Calculated properties

Compound, Symmetry, System, Method, Remark, Volume [Å³ per atom], measured
Al2BaO9Sr2Zr, P-3m1, -, DFT (PBEsol), -, 12.2, -
Mo2NbW, Imm2, -, hybrid DFT (HSE06), -, 16.0, -
AgMgRuSi, F-43m, -, SCAN, -, 14.2, -
NO3Sc4, Pm-3m, -, hybrid DFT (HSE06), -, 10.9, -
sodium hexafluoroarsenate (NaAsF6), R-3, -, DFT (PBEsol), -, 14.9, -
BiO3Sc, R-3, at 2 GPa, PET-MAD-S 1.6 (machine-learned potential), -, 13.5, BiO3Sc (C2) at ambient pressure: volume 13.73 Å³/atom (diffraction)
BIn2Ir2, Immm, at 4.5 GPa, DFT (r2SCAN), -, 15.5, -
HfNbRuZn, I4/mmm, -, optB88-vdW, doubtful: it relaxed to a cell whose proportions differ from the given one's by over 8%, 16.7, -
GeSeSn4Te4, I4mm, -, optB88-vdW, -, 32.7, -
Al2GaInN3Sb, Pm, -, PET-MAD-S 1.6 (machine-learned potential), -, 16.9, -
CsSeTl, P4/nmm, -, DFT (LDA), -, 35.4, -
AlGa2NP2, Imm2, -3% biaxial strain in the (001) plane, DFT (LDA), -, 15.8, -